- Au1 La2 Li1 O2 Se2 in P-4m2, No. 115: r²SCAN formation enthalpy -2.40 eV atom⁻¹
- Nb1 O6 Sc1 Sr2 in R-3, No. 148, in the Sr2ScBiO6 lattice: r2SCAN+D3(BJ)-ATM average ε∞ 4.511, directionally averaged long-wavelength refractive index 2.124, signed birefringence (nε − nω) -0.020
- H3 Li1 S2 in C2/m, No. 12: PBEsol+D3 cell volume per atom 15.3 Å³/atom
- Cl1 Rb1 in P63/mmc, No. 194: r²SCAN (remark: without LO-TO splitting) maximum zone-center phonon frequency (no LO-TO splitting) 161 cm^-1 [experiment: Cl1 Rb1 (Fm-3m): highest zone-centre phonon = 118 cm⁻¹ (film, far-infrared transmission)]
- Au1 N1 V1 Zr2 in P4/mmm, No. 123: GGA-PBEsol length of lattice vector a 4.471 angstrom, unit-cell edge length c 3.863 angstrom, calculated density 9.556 g cm⁻³, mean nearest-neighbour distance 2.258 angstrom
- CdAlInO4 in Imma: r2SCAN+D3(BJ) formation enthalpy -2.19 eV atom⁻¹
- C4 Mo1 W3 in Amm2, No. 38: PET-MAD-S 1.6 (machine-learned potential) cell volume per atom 10.5 Å³/atom
- I4 In1 Na1 in I-4, No. 82: r²SCAN cell volume per atom 49.9 Å³/atom [experiment: I4 In1 Na1 (P21/c): volume = 42.34 Å³/atom (diffraction)]